{"formula": "Ge6SSe2Te3", "sg": "C2/m", "case": "at 6 GPa", "xc": "PET-OMat-S (machine-learned potential)", "cell volume per atom [Å³ per atom]": 22.3}
{"formula": "RbZn4As3", "sg": "P4/mmm", "case": "-1.5% biaxial strain in the (001) plane", "xc": "PBE0", "computed minimum direct energy gap [eV]": 1.463, "expt.": "unstrained RbZn4As3 (P4/mmm): band gap 0.58 eV (polycrystal, Arrhenius fit of intrinsic resistivity above 595 K)"}
{"formula": "ScBN2", "sg": "R3m", "case": "lattice fixed to that of InBN2", "xc": "PBEsol", "remark": "doubtful", "reciprocal of the direction-averaged inverse hole effective mass [m_0]": 0.746}
{"formula": "Al3SbP2As2", "sg": "Fmm2", "xc": "PBE", "cell volume per atom [Å³ per atom]": 24.3}
{"formula": "CdZn3S3Se", "sg": "Cm", "case": "+1.6% biaxial strain in the (001) plane", "xc": "LDA", "m_e* [m_0]": 0.11}
{"formula": "TaTe2", "case": "sheet", "xc": "PBE", "lowest ω_opt(Γ) (< 0 if imaginary) [1/cm]": 93.93}
{"formula": "gallium indium oxide GaIn3O6", "sg": "Cm", "xc": "PET-OMAD-S (machine-learned potential)", "cell volume per atom [Å³ per atom]": 12.5}
{"formula": "hafnium zirconium titanium oxide HfZrTi2O8", "sg": "C222", "case": "ε_[010] = +1.5%, uniaxial", "xc": "PBE", "remark": "doubtful", "reciprocal of the direction-averaged inverse hole effective mass [m_0]": 3.063}
{"formula": "TaVN2", "sg": "P3m1", "xc": "PET-MAD-S 1.6 (machine-learned potential)", "cell volume per atom [Å³ per atom]": 11.3}
{"formula": "intermetallic LaNi2Sn2", "sg": "I4/mmm", "xc": "MACE-MPA-0 (machine-learned potential)", "formation enthalpy [eV atom⁻¹]": -0.52}
{"formula": "Pb2TiNbO6", "sg": "Amm2", "xc": "MACE-MPA-0 (machine-learned potential)", "remark": "doubtful: it relaxed to a cell whose proportions differ from the given one's by over 8%", "cell volume per atom [Å³ per atom]": 14.4}
{"formula": "titanium vanadium silicide TiVSi2", "sg": "Pmmm", "xc": "PBE", "average DOS within approximately ±0.2 eV of the Fermi level [states/eV per atom]": 0.709, "mean magnitude of the group velocity on the Fermi surface [10⁵ m/s]": 3.643}
{"formula": "lead rhodium arsenide PbRhAs2", "sg": "R3m", "case": "under 4 GPa pressure", "xc": "PBEsol", "average DOS within approximately ±0.2 eV of the Fermi level [states/eV per atom]": 0.562, "mean magnitude of the group velocity on the Fermi surface [10⁵ m/s]": 5.887}
{"formula": "tin rhenium sulfide SnReS4", "sg": "P3m1", "xc": "LDA", "magnetic moment [Bohr magnetons per atom]": 0.13}
{"formula": "tungsten molybdenum sulfide W3MoS8", "sg": "P-6m2", "xc": "PBE+D3(BJ)", "formation enthalpy [eV atom⁻¹]": -0.96}
{"formula": "strontium bismuth oxide SrBi2O6", "sg": "P-31m", "case": "+3% axial strain along [0001] at fixed cross-section", "xc": "PBEsol", "lowest ω_opt(Γ) (< 0 if imaginary) [1/cm]": 82.02, "mean electronic dielectric constant ε_∞": 4.411, "directionally averaged long-wavelength refractive index": 2.100}
{"formula": "hafnium zirconium oxide HfZr3O8", "sg": "P-4m2", "case": "ε_[110] = +1.6%, uniaxial", "xc": "r²SCAN", "length of lattice vector a [Å]": 3.614, "c lattice constant [Å]": 10.41, "density ρ [g cm⁻³]": 7.089, "mean nearest-neighbour distance [Å]": 2.076, "shortest Zr nearest-neighbour distance [Å]": 2.079, "maximum first-shell bond length around zirconium [Å]": 2.079}
{"formula": "Ti4VC5", "sg": "R-3m", "xc": "PBE", "remark": "doubtful: it includes the strain energy of another functional's geometry", "formation enthalpy [eV atom⁻¹]": -0.80}
{"formula": "scandium indium gallium oxide Sc2InGaO6", "sg": "P-3m1", "xc": "LDA", "computed bandgap [eV]": 2.25}
{"formula": "beryllium cadmium zinc telluride BeCd4Zn3Te8", "sg": "Pm", "case": "ε_biax = -1% in the (100) plane", "xc": "PET-MAD-S 1.6 (machine-learned potential)", "cell volume per atom [Å³ per atom]": 30.5}
{"formula": "GaAl3B2N6", "sg": "P3m1", "xc": "PBE", "m_e* [m_0]": 0.44}
{"formula": "calcium copper nickel phosphide CaCuNiP2", "sg": "I-4m2", "xc": "MACE-MPA-0 (machine-learned potential)", "Hill shear modulus [GPa]": 50.18, "Hill-averaged Young's modulus [GPa]": 126.6, "second-order elastic constant C11 [GPa]": 187.1, "second-order elastic constant C12 [GPa]": 32.29, "second-order elastic constant C13 [GPa]": 57.08, "second-order elastic constant C33 [GPa]": 131.4}
{"formula": "hafnium titanium oxide Hf3TiO8", "sg": "P4/mmm", "xc": "optB86b-vdW+U", "remark": "doubtful", "reciprocal of the direction-averaged inverse hole effective mass [m_0]": 0.666}
{"formula": "zirconium vanadium tungsten carbide ZrVWC2", "sg": "R3m", "xc": "TPSS", "average DOS within approximately ±0.2 eV of the Fermi level [states/eV per atom]": 0.329}